Task: estimate the DFT-PBE result for Ti3Zr2N5 [No. 166] (-1% uniaxial strain parallel to [1-100]).
Answer: lattice constant a 3.092 Å, lattice constant c 38.10 Å, density 6.220 g/cm³, mean distance to the nearest neighbour 2.167 Å, shortest distance from Zr to its first shell of neighbours 2.255 Å and longest distance from Zr to its first shell of neighbours 2.263 Å

Q: What does SevenNet-l3i5 (machine-learned potential) give for Ga3GdO6 [No. 146]?
A: The formation energy is -2.2 eV per atom.

Task: estimate the PET-OMat-S (machine-learned potential) result for Li2CrF6 [P42/mnm].
Answer: lowest optical phonon at the zone centre (negative if imaginary) 67.68 cm⁻¹

Task: estimate the DFT (r2SCAN) result for SbNbCl8 [C2/m] (remark: doubtful: it includes the strain energy of another functional's geometry).
Answer: formation energy -1.1 eV per atom

Q: What does DFT-PBEsol give for Cu3Se2Te [P3m1] (+2% biaxial strain in the (0001) plane, other dimensions held)?
A: The density of states within about 0.4 eV of the Fermi level is 0.353 states/eV per atom, the energy relative to the unstrained cell is 7.357 meV/atom and the mean in-plane stress, positive in tension is 2.886 GPa.

Q: What does DFT (r2SCAN) give for MgCdSeTe [Pmm2]?
A: The calculated smallest direct gap is 1.704 eV.

Task: estimate the DFT-PBE result for AlW2Ti2C3 [No. 156] (biaxial ε∥ = +1%, (0001) plane).
Answer: volume 12 Å³ per atom

Q: What does PBE+D3(BJ) give for ZnSn5O6 [No. 25]?
A: The formation energy is -1.3 eV per atom.

Q: What does DFT (r2SCAN) give for Ti2Si3C5 [R3m] (+0.8% uniaxial strain along [1-100])?
A: The energy relative to the unstrained cell is 0.743 meV/atom and the uniaxial stress, positive in tension is 2.700 GPa.

Task: estimate the GW (G0W0 from PBE) result for ZnTe (zinc telluride).
Answer: calculated smallest direct gap 2.285 eV
As measured, it has a band gap of 2.26 eV.

Task: estimate the rev-vdW-DF2 result for BiNaNH [No. 160].
Answer: density 6.507 g/cm³, mean distance to the nearest neighbour 2.410 Å, lattice constant a 3.559 Å, lattice constant c 17.24 Å and mean distance from the Na site to its 3 nearest neighbours 2.482 Å

Task: estimate the LDA (VWN) result for Si3C [No. 160].
Answer: density of states within about 0.2 eV of the Fermi level 0.231 states/eV per atom and mean Fermi velocity 8.201 10⁵ m/s

Q: What does DFT (LDA) give for Fe2La [No. 227] (magnetic moments reversed on every other (001) plane)?
A: The density of states within about 0.2 eV of the Fermi level is 2.106 states/eV per atom, the largest spin moment on one atom is 1.106 μB and the spin polarisation near the Fermi level is -0.17 %.

Q: What does PET-OMAD-S+D3(BJ) (machine-learned potential) give for AlGa2PAs2 [No. 119] (+0.75% uniaxial strain parallel to [100])?
A: The volume is 21 Å³ per atom.

Q: What does DFT-PBE give for Hg4SeTe3 [No. 215] (-2.4% uniaxial strain parallel to [111]) (remark: without LO-TO splitting)?
A: The highest zone-center phonon is 140 cm⁻¹.

Task: estimate the PET-OMat-S (machine-learned potential) result for PdPtSi [No. 216] (in the PtCoSi lattice).
Answer: shear modulus (Hill average) 66.45 GPa, Young's modulus (Hill average) 186.2 GPa, elastic constant C11 401.9 GPa, elastic constant C12 271.4 GPa, elastic constant C44 67.26 GPa and Poisson's ratio (Hill average) 0.401

Task: estimate the DFT-PBE result for Cs2YAgCl6 [P4/mmm] (P4/mmm order with 33% unlike pairs).
Answer: calculated band gap 0.4 eV

Q: What does vdW-DF-cx give for TaLi2O2 [No. 164] ([010]–[100] shear strain: +3%) (remark: doubtful)?
A: The density of states within about 0.2 eV of the Fermi level is 0.158 states/eV per atom.

Task: estimate the rVV10 result for AlB3N4 [No. 12] (biaxial ε∥ = +0.5%, (001) plane) (remark: doubtful).
Answer: hole mass (harmonic mean over directions) 1.671 m_e

Q: What does DFT-PBE give for B1 magnesium selenide?
A: The shear modulus (Hill average) is 41.73 GPa, the Young's modulus (Hill average) is 102.0 GPa, the elastic constant C11 is 115.2 GPa, the elastic constant C12 is 34.16 GPa and the elastic constant C44 is 42.54 GPa.

Q: What does DFT-PBEsol give for Zn2CdMgS4 [No. 38]?
A: The bulk modulus is 68 GPa.

Task: estimate the rev-vdW-DF2 result for Ca2K2Cl5Br [No. 65].
Answer: volume 32 Å³ per atom

Q: What does DFT-PBE give for Hf2ZrSi2Ge [No. 65] (15 GPa)?
A: The lattice constant a is 3.834 Å, the lattice constant b is 4.520 Å, the lattice constant c is 11.35 Å, the density is 9.744 g/cm³, the mean distance to the nearest neighbour is 2.675 Å and the mean distance from the Hf site to its 12 nearest neighbours is 2.869 Å.

Q: What does DFT-PBE give for Cu2CoSnSe4 (copper cobalt tin selenide) [No. 5] (biaxial ε∥ = +2%, (001) plane)?
A: The longest distance from Sn to its first shell of neighbours is 2.665 Å and the strain normal to the (001) plane is -1.608 %.

Q: What does PET-OMat-S (machine-learned potential) give for A15 AuZr3 [No. 223]?
A: The volume is 21 Å³ per atom.
When it is measured, the volume is 20.64 Å³/atom (diffraction).

Task: estimate the PET-MAD-S 1.6+D3(BJ) (machine-learned potential) result for MoSeS (molybdenum sulfoselenide) [No. 164].
Answer: volume 19 Å³ per atom

Task: estimate the DFT-PBEsol result for Sr2PdO3 [Immm] (+2% uniaxial strain along [001]).
Answer: lowest optical phonon at the zone centre (negative if imaginary) -167.5 cm⁻¹

Q: What does DFT-PBEsol give for NiTiGe [No. 216] (in the TiNiSn lattice)?
A: The magnetic moment is 0.0 μB per atom.

Task: estimate the DFT-PBE result for NbZrN2 [No. 187] (uniaxially strained by +3.6% along [11-20], zero transverse strain).
Answer: mean distance to the nearest neighbour 2.235 Å, shortest distance from Zr to its first shell of neighbours 2.294 Å and longest distance from Zr to its first shell of neighbours 2.327 Å

Task: estimate the MACE-MPA-0 (machine-learned potential) result for Bi2Sn2Ni3 [No. 8] (3 GPa).
Answer: volume 19 Å³ per atom

Q: What does DFT-PBEsol give for NbTaTi2N4 [No. 160] (biaxial ε∥ = -0.8%, (0001) plane)?
A: The volume is 10 Å³ per atom.

Q: What does PET-OMat-S (machine-learned potential) give for CuCoLa2Sb4 [No. 115]?
A: The volume is 25 Å³ per atom.